Compound  Space group  System  Theory  Remark  Result  observed
KHgAu5S4  P2/m  -  r²SCAN, of the electrons alone  -  refractive index (RI) 2.214; refractive index anisotropy (Δn) 0.388  -
K2Sc2Se3S  No. 11  -  perturbation theory for the dielectric response (r²SCAN)  -  electronic dielectric constant used for the polaron calculation 5.69  -
Sr2Ga2I  P63/mmc  -  PBEsol  -  resistivity ρ at 300 K 95.2 μΩ-cm  -
MoO3·H2O  No. 36  -  r²SCAN+rVV10  -  net magnetic moment μ 0.00 μB per atom  -
γ-Ag3SI  -  -  r²SCAN with spin-orbit coupling  -  fraction of the CBM spin texture along a single axis (r2SCAN) 36 %; CB-edge spin splitting Δc from r2SCAN 0.000 meV; VB-edge spin splitting Δv from r2SCAN 217 meV; r2SCAN Rashba coefficient αR at the CBM 0.06 eV Å; r2SCAN VBM valley splitting 217 meV  -
RbN3  C2/m  -  r2SCAN  without LO-TO splitting  maximum zone-center phonon frequency (no LO-TO splitting) 2126 1/cm  RbN3 (I4/mcm): highest zone-centre phonon 2008 cm⁻¹ (infrared)
AcOBr  No. 129  -  PBEsol  -  optical dielectric constant 4.56; lowest zone-centre optical mode frequency 87 1/cm; maximum phonon frequency ω_max at Γ (with NAC) 496 1/cm; mean polar phonon frequency 115 1/cm  -
Ca2Lu5As5  No. 139  -  r2SCAN  -  largest local moment 0.03 Bohr magnetons; μ_0M_s 0.02 T; magnitude of the spin polarisation P at the Fermi energy 55 %  -
In3Pb  Pm-3m  -  r2SCAN  -  V/N 27.7 Å^3/atom  -
WC-type TaN  -  -  r2SCAN  -  ρ_calc 15.03 g/cm3; ΔE vs. competing phases 22 meV per atom; atomization energy per atom 7.71 eV atom⁻¹; electronic density of states at the Fermi level N(EF) 0.027 per eV per atom  TaN (hexagonal, P-62m): cohesive energy 7.8 eV per atom (atomization enthalpy at 298 K, thermochemical cycle); TaN (phase not stated): density 14.4 g/cm³
Ca2MgPd2  Immm  -  PBEsol  -  resistivity ρ at 300 K 6.8 μΩ-cm  -
MgB2C2  Pnnm  -  r2SCAN  -  Fröhlich polaron coupling constant αe of conduction-band electrons 0.60; Eb of the large electron polaron 46.2 meV; Fröhlich hole–LO-phonon coupling constant α 0.65; large hole polaron binding energy 50.3 meV; average energy of the polar LO modes 77 meV; electronic dielectric constant used for the polaron calculation 7.71  -
Tl2Hg3SeS3  No. 9  treated as non-magnetic  r²SCAN+rVV10  -  ΔHf -0.31 eV atom⁻¹  -
Na3Hg6Sn4F23  No. 5  -  r2SCAN  -  ΔHf -2.31 eV atom⁻¹  -
Mg3Hg  P63/mmc  -  r²SCAN+rVV10  -  ρ_calc 5.30 g/cm3; ΔE vs. competing phases 30 meV per atom; atomization energy per atom 1.70 eV atom⁻¹; electronic density of states at the Fermi level N(EF) 0.25 per eV per atom  -
KZnScSe3  No. 11  -  r²SCAN, of the electrons alone, at long wavelengths  -  refractive index anisotropy (Δn) 0.483; refractive index (RI) 2.346  -
Ba2N  No. 166  -  PBEsol  -  ρ_calc 4.80 g/cm3; electronic density of states at the Fermi level N(EF) 0.80 per eV per atom  -
Ba2AsI  No. 166  -  phonons at Γ and the response to a field (r²SCAN+rVV10)  -  zero-frequency dielectric constant ε(0) given to AMSET 11.7; polar phonon effective energy ħω_eff 18 meV  -
Lu3Ru3GeAs2  P-62m  -  r2SCAN  -  ΔHf -1.02 eV atom⁻¹  -
Cr4AlGeC2  No. 187  -  r2SCAN  -  ρ_calc 6.06 g/cm3; ΔE vs. competing phases 8 meV per atom; electronic density of states at the Fermi level N(EF) 0.47 per eV per atom  -
KTaW2O9  No. 8  -  r2SCAN  -  optical dielectric constant 4.52; wavenumber of the softest optical phonon 48 1/cm; maximum phonon frequency ω_max at Γ (with NAC) 987 1/cm; maximum principal refractive index n_max 2.17; maximum principal-axis Born charge Z* for Ta 10.08 e  -
KLaTe2  No. 166  -  r²SCAN+rVV10  -  ρ_calc 4.69 g/cm3; ΔE vs. competing phases -90 meV per atom; atomization energy per atom 4.28 eV atom⁻¹  -
Hg3SnF6  No. 12  -  r2SCAN  -  ΔHf -1.94 eV atom⁻¹  -
K2S2O7  C2  -  r2SCAN  -  V/N 16.6 Å^3/atom  K2S2O7 (C2/c): volume 14.95 Å³/atom (diffraction)
NaSbF6  R-3  -  r²SCAN, of the electrons alone, at long wavelengths  -  refractive index (RI) 1.364; refractive index anisotropy (Δn) 0.004  -
HgMoO4  No. 15  -  HSE06  -  computed electronic band gap 3.57 eV  -
NaGeAs  R3m  -  r²SCAN+rVV10  -  largest principal effective mass of holes 3.41 m0; vertical energy spacing from the valence band edge to the next band below 0.83 eV; minimum energy separation to the next conduction band for states near the CBM 1.33 eV; smallest energy separation to the next band among states near the valence band maximum 0.54 eV; heavier-carrier mean m* 0.39 m0; contrast between electron and hole directions 25.1  -
Tl2P2S6  Immm  -  r2SCAN  -  computed Kane energy EP of the lowest direct interband transition 0.00 eV; computed absorption onset relative to the band gap 0.27 eV  -
Na3La3Sn2S8  No. 160  -  r2SCAN  -  m*_DOS,e 0.48 m0; electron effective mass in the lightest direction 0.43 m0; electron effective mass in the heaviest direction 0.57 m0; splitting between the lowest and next conduction bands at the conduction band minimum 0.15 eV; m*_DOS,h 0.26 m0; effective hole mass mh* along the direction of smallest mass 0.26 m0  -
SmOF  No. 166  temperature: 300  Boltzmann equation in r²SCAN  -  average lattice thermal conductivity at room temperature from the Boltzmann transport equation with r2SCAN 7.59 W/(m K); minimum over directions of the r2SCAN lattice thermal conductivity (LTC) at room temperature 5.58 W/(m K); lattice thermal conductivity anisotropy κ_max/κ_min at room temperature (r2SCAN) 1.5; mode-averaged phonon linewidth normalized by frequency at room temperature with the r2SCAN meta-GGA 2.3 %; r2SCAN BTE coherent share of κ_lat at room temperature 3 %  -
half-Heusler ZrPdSn  -  -  HSE06  -  computed electronic band gap 0.67 eV  -
Mg3In2N  No. 164  -  r2SCAN  -  phonon contribution to the resistivity at room temperature along the best-conducting axis 13.67 μΩ-cm; ratio of the resistivity along the least conductive direction to that along the most conductive 13.16; r2SCAN electron-phonon resistivity at 77 K in the Ziman approximation 4.09 μΩ-cm; r2SCAN phonon-limited TCR at room temperature 0.349 % per K; Drude mean free time of electrons at room temperature from the r2SCAN functional 9.9 fs; r2SCAN plasma frequency 5.01 eV  -